Q: What does DFT-LDA give for ordered In0.75Al0.25P0.5As0.5 (space group No. 8) (+3% biaxial strain in the (100) plane) (remark: doubtful: the gap is so narrow that the bands may be inverted)?
A: The electron effective mass m* is 0.03 mₑ.

Q: What does DFT (PBE) give for Ba2TiSnO6 (space group No. 123) (+1% biaxial strain in the (001) plane)?
A: The electron effective mass m* is 0.28 mₑ.

Q: What does PBE+D3(BJ) give for Ga2GeSiO7 (space group No. 8)?
A: The electron effective mass m* is 0.33 mₑ.

Q: What does r2SCAN meta-GGA give for ordered Cd0.75Zn0.25Se0.5Te0.5 (space group No. 8) (-3% uniaxial strain along [001])?
A: The electron effective mass m* is 0.10 mₑ.

Task: estimate the DFT-LDA result for ordered Ge0.5Si0.5O2 (space group No. 69).
Answer: electron effective mass m* 0.54 mₑ

Q: What does revPBE give for Na6LiAuS4 (space group No. 12)?
A: The electron effective mass m* is 0.45 mₑ.

Task: estimate the DFT (PBE) result for SnHfSiO6 (space group No. 17) (P2221 order with 100% unlike pairs).
Answer: electron effective mass m* 0.75 mₑ

Task: estimate the r2SCAN meta-GGA result for tausonite (STO) (-1.2% uniaxial strain along [110]).
Answer: electron effective mass m* 0.60 mₑ
When SrTiO3 (Pm-3m) is measured, the electron mass is 1.8 mₑ (roughly, a density-of-states mass, at light doping, below 9 K, from the electronic specific heat, on Nb-doped single crystals).

Q: What does rSCAN give for Tl3SbTe3 (space group No. 160) (remark: doubtful)?
A: The electron effective mass m* is 0.21 mₑ.

Task: estimate the DFT (PBEsol) result for ScInGa2O6 (space group No. 8) (+3% biaxial strain in the (001) plane, other dimensions held).
Answer: electron effective mass m* 0.29 mₑ

Task: estimate the revPBE result for ordered Ba0.5Sr0.5ZrO3 (space group No. 44) (-2% biaxial strain in the (010) plane).
Answer: electron effective mass m* 0.69 mₑ

Q: What does DFT (PBEsol) give for GaSc2BN4 (space group No. 6)?
A: The electron effective mass m* is 0.79 mₑ.

Task: estimate the DFT (PBE) result for ordered Cd0.5Mg0.5CS3 (space group No. 148).
Answer: electron effective mass m* 0.51 mₑ

Task: estimate the TASK result for Y2CdSe4 (space group No. 227).
Answer: electron effective mass m* 0.23 mₑ

Task: estimate the DFT (PBE) result for SnWO5 (space group No. 6).
Answer: electron effective mass m* 0.58 mₑ

Task: estimate the r2SCAN meta-GGA result for ordered CdTe0.5S0.5 (space group No. 115).
Answer: electron effective mass m* 0.11 mₑ

Task: estimate the rSCAN result for ScSi2TaO8 (space group I-4m2) (+0.75% biaxial strain in the (110) plane).
Answer: electron effective mass m* 1.68 mₑ

Task: estimate the vdW-DF-cx result for SrMgGe (space group No. 216) (on the lattice of CaMgGe).
Answer: electron effective mass m* 0.34 mₑ

Task: estimate the DFT (PBE) result for vanadium(V) oxyfluoride (space group No. 30) (+1.5% biaxial strain in the (100) plane, other dimensions held) (remark: doubtful).
Answer: electron effective mass m* 5.44 mₑ

Q: What does DFT (PBE) give for In6MoO12 (space group No. 148)?
A: The electron effective mass m* is 0.26 mₑ.

Task: estimate the DFT (PBEsol) result for carobbiite (potassium fluoride) (at 7.5 GPa).
Answer: electron effective mass m* 0.52 mₑ

Task: estimate the DFT (PBEsol) result for ordered Ge1.5Si1.5N4 (space group No. 5) (-3% uniaxial strain along [001]).
Answer: electron effective mass m* 0.40 mₑ

Task: estimate the r2SCAN meta-GGA result for ordered Zr0.5Hf0.5O2 (space group No. 119) (+3% biaxial strain in the (001) plane).
Answer: electron effective mass m* 0.63 mₑ

Q: What does r2SCAN meta-GGA give for BiVSe4 (space group No. 63)?
A: The electron effective mass m* is 0.63 mₑ.

Task: estimate the RPBE result for SrCaTiO4 (space group No. 107) (-2% biaxial strain in the (001) plane) (remark: doubtful).
Answer: electron effective mass m* 0.59 mₑ

Q: What does DFT (PBEsol) give for BaCaYPO6 (space group No. 216)?
A: The electron effective mass m* is 0.91 mₑ.

Task: estimate the DFT (PBE) result for Y4Sc2InBN8 (space group No. 6).
Answer: electron effective mass m* 0.41 mₑ

Task: estimate the GLLB-SC result for ScGe2SbTe5 (space group No. 156).
Answer: electron effective mass m* 0.58 mₑ

Task: estimate the DFT-LDA result for Sc3InN4 (space group C2/m) (-1.5% biaxial strain in the (001) plane).
Answer: electron effective mass m* 0.43 mₑ

Task: estimate the DFT (PBEsol) result for InScO3 (space group P3m1).
Answer: electron effective mass m* 0.34 mₑ

Task: estimate the r2SCAN meta-GGA result for HfGeSi4N8 (space group No. 160) (-2% biaxial strain in the (10-10) plane).
Answer: electron effective mass m* 0.38 mₑ

Q: What does DFT (PBE) give for YInAlN3 (space group No. 4)?
A: The electron effective mass m* is 0.39 mₑ.